DFT results

| Formula | Symmetry | Functional | Volume [Å³ per atom] | observed |
|---|---|---|---|---|
| LiCaMg3B3N6 | R-3m | r2SCAN | 10.6 | - |
| GeTiO3 | R-3 | SevenNet-0 (machine-learned potential) | 15.0 | - |
| intermetallic Fe2CoPd | P4/mmm | LDA | 11.7 | - |
| Li3AlGa2S6 (lithium aluminum gallium sulfide) | C2 | PBE+D3(BJ) | 18.6 | - |
| intermetallic ZnZr2 | Fmmm | PET-OMAD-S (machine-learned potential) | 19.7 | - |
| OsRuFe6C8 (osmium ruthenium iron carbide) | R3 | LDA | 8.6 | - |
| Pt2Pd3 | C2/m | MACE-MPA-0 (machine-learned potential) | 15.5 | - |
| TiVCN | P4/mmm | PBEsol | 9.0 | - |
| ordered Hf0.5Ti0.5 | C2/m | PET-OMat-S (machine-learned potential) | 20.0 | - |
| intermetallic Al2MnCu | P4/mmm | PBE | 13.2 | - |
| YTaO4 (yttrium tantalum oxide) | P2_1 | PBE | 12.1 | YTaO4 (P2/c): volume 12.25 Å³/atom (diffraction) |
| YInN2 (yttrium indium nitride) | P4/mmm | r²SCAN+rVV10 | 13.7 | - |